[DFT-r2SCAN] DyReB2 (space group Pnma): volume = 13 Å³/atom
[r2SCAN+rVV10] TaSnKS5 (space group P1): volume = 26 Å³/atom
[r2SCAN+rVV10] SbF3 (space group R-3): volume = 16 Å³/atom [experimental value: SbF3 (Ama2): volume = 16.76 Å³/atom (diffraction)]
[DFT-PBE] GaVRu2 (space group Cmcm): volume = 14 Å³/atom
[DFT-r2SCAN] Ir2Na5HF12 (space group P1): volume = 13 Å³/atom
[r2SCAN+rVV10] Pb(SCN)Cl (space group Pnma): volume = 20 Å³/atom [experimental value: volume = 20.74 Å³/atom (293 K, diffraction)]
[DFT-r2SCAN] Al2GaN3 (space group P3m1): volume = 11 Å³/atom
[DFT-PBEsol] AuYLa (space group Pnma): volume = 28 Å³/atom
[r2SCAN+D4] SiBrCl (space group P21/m): volume = 30 Å³/atom
[DFT-r2SCAN] CuIr5Mg2B2 (space group P4/mbm): volume = 13 Å³/atom
[DFT-r2SCAN] PtPdNb (space group Imm2): volume = 16 Å³/atom
[DFT-r2SCAN] MnS (space group P63/mmc): volume = 17 Å³/atom [experimental value: MnS (F-43m): volume = 21.95 Å³/atom (diffraction)]
[DFT-PBEsol] Pt5PaSi (space group P4/mmm): volume = 17 Å³/atom
[rev-vdW-DF2] SrBi3O4Br3 (space group I4mm): volume = 21 Å³/atom
[DFT-r2SCAN] Pt2LaSrSb2 (space group P63/mmc): volume = 26 Å³/atom
[DFT-r2SCAN] LaNaGe4 (space group P-3m1): volume = 24 Å³/atom
[DFT-r2SCAN] Cd2Rb2Si2O7 (space group P-31m): volume = 14 Å³/atom
[r2SCAN+rVV10] AlLiK2As2 (space group Pmmn): volume = 27 Å³/atom
[r2SCAN+rVV10] SrSb2O2S2 (space group P-1): volume = 21 Å³/atom
[DFT-r2SCAN] AlTa2N3 (space group R3m): volume = 11 Å³/atom
[DFT-r2SCAN] Be2NiTi (space group Fm-3m): volume = 10 Å³/atom
[r2SCAN+rVV10] WC-type ZrSe (space group P-6m2): volume = 20 Å³/atom
[DFT-HSE06] H2O2 (space group P41212): volume = 9 Å³/atom [experimental value: volume = 8.24 Å³/atom (diffraction)]
[DFT-r2SCAN] AcLaF6 (space group Fm-3m): volume = 13 Å³/atom